Computed values

When SnHf2SiO8 in C2/m is calculated with PET-OMAD-S (machine-learned potential) (remark: without LO-TO splitting), the ω_max(Γ) is 798 1/cm.
When Ga5P3As2 in Cm (at 2 GPa) is calculated with DFT (PBEsol), the a-axis lattice constant is 12.85 Å, the lattice constant b is 3.876 Å, the unit-cell parameter c is 9.490 Å, the mass per unit volume is 4.774 g/cc and the mean distance to the closest neighbouring atom is 2.353 Å.
We ran r2SCAN meta-GGA on Y2N in R-3m and found that its DOS near EF (about ±0.2 eV) is 0.651 states/eV per atom and its mean Fermi speed is 3.467 10⁵ m/s.
When AgCu2AsSe4 in I-42m is calculated with MACE-MPA-0 (machine-learned potential), the cell volume per atom is 24 A^3/atom.
Measurements on unstrained MoTe2 (P63/mmc) find a highest zone-centre phonon of 290 cm⁻¹ (micro-Raman). We ran r²SCAN+rVV10 on 2H-molybdenum ditelluride in P6_3/mmc (uniaxial [1-100] strain of -1.5%) (remark: without LO-TO splitting) and found that its ω_max(Γ) is 294 1/cm.
When HfZrTiS6 in P3m1 (+1.5% uniaxial strain along [11-20], other dimensions held) is calculated with r²SCAN+D3(BJ), the theoretical band gap Eg is 0.6 eV.
When Nb3Mo3PtAl in R3 is calculated with r2SCAN meta-GGA, the cell volume per atom is 16 A^3/atom.
When LuO3 in Cmcm (biaxially strained by +2% in the (001) plane) is calculated with DFT (PBEsol), the cell volume per atom is 11 A^3/atom.
We ran HSEsol on MgCd3SeTe3 in P3m1 (uniaxial [11-20] strain of -1.5%) and found that its theoretical band gap Eg is 1.3 eV.
When Cu2CdSiSSe3 in Cm (uniaxial [100] strain of -0.8%) is calculated with r2SCAN meta-GGA (remark: without LO-TO splitting), the ω_max(Γ) is 463 1/cm.
We ran r2SCAN meta-GGA on In3AsO4 in P6_3 and found that its Debye characteristic temperature from elastic data is 190.4 K.
When beta-zirconium monosilicide ((010) plane strained biaxially by +3%, remaining dimensions unchanged) is calculated with HISS (remark: doubtful), the mean Fermi speed is 4.803 10⁵ m/s.
When MgCuAl in Imma (pressurized to 10 GPa) is calculated with DFT (PBEsol), the cell volume per atom is 14 A^3/atom.
We ran MS0 on Ba3OS2 in P-3m1 and found that its theoretical band gap Eg is 2.7 eV.
When GeSbTe3 in R3m is calculated with r²SCAN+rVV10 (remark: without LO-TO splitting), the ω_max(Γ) is 193 1/cm.
When Ta5W in P4/mmm is calculated with r2SCAN meta-GGA, the lowest Γ-point phonon frequency excluding acoustic modes (imaginary reported as negative) is 53.03 1/cm.
When TiAuIn2 in P4/mmm is calculated with PBEsol+DMFT, the long-time d-shell moment in the paramagnet (maximum over sites) is 0.271 Bohr magnetons, the max. d-shell μ_inst is 1.713 Bohr magnetons and the m*/m_band is 1.236.
We ran DFT (PBEsol) on Zr2TaCN in C2 (constrained to the Zr2VCN lattice) and found that its DOS near EF (about ±0.2 eV) is 0.332 states/eV per atom.
When Cs3O4F in I4/mmm is calculated with HSE06 hybrid DFT, the ΔEf is -1.0 eV per atom.
When Ge5C3 in I-42m is calculated with GFN1-xTB (tight binding), the compression modulus is 122 GPa.
We ran BEEF-vdW on InAgAs2 in P2/m and found that its cell volume per atom is 25 A^3/atom.
We ran MACE-MPA-0 (machine-learned potential) on Mg3GeO in Imma (remark: doubtful) and found that its cell volume per atom is 16 A^3/atom.
We ran r2SCAN meta-GGA on TiAgF6 in P-1 and found that its ΔEf is -2.8 eV per atom.
When YAuO2 in R-3m is calculated with r²SCAN+D3(BJ)-ATM, the electron effective mass is 0.41 m₀.